CuRbO2 [No. 63]; DFT-HSE06; theoretical band gap 3.0 eV
K2NiF6 [Fm-3m]; DFT-HSE06; theoretical band gap 4.7 eV
AgSCN [R3m]; DD-r2SCANH with spin-orbit coupling; theoretical band gap 4.6 eV; vs measured: AgSCN (C2/c): band gap = 3.4 eV (powder, nanostructure, diffuse reflectance)
beta-CsSiH3; G0W0 with spin-orbit coupling; theoretical band gap 3.8 eV
RbCa2Nb3O10 [P4/mmm]; DFT-HSE06; theoretical band gap 3.0 eV
RaBaSn2O6 [P4/mmm]; DD-r2SCANH with spin-orbit coupling; theoretical band gap 3.2 eV
AlNaTe2 [No. 43]; DFT-HSE06; theoretical band gap 3.0 eV
TaLi2NaSe4 [No. 121]; DFT-r2SCAN; theoretical band gap 2.4 eV
BiLiOTe [No. 156]; vdW-DF3-opt2; theoretical band gap 0.7 eV
LaSbPo [No. 11]; DFT-HSE06; theoretical band gap 0.0 eV
GaInBeSe4 [No. 82]; DFT-HSE06; theoretical band gap 2.5 eV
Sb2AsS2 [C2/m]; DFT-HSE06; theoretical band gap 0.6 eV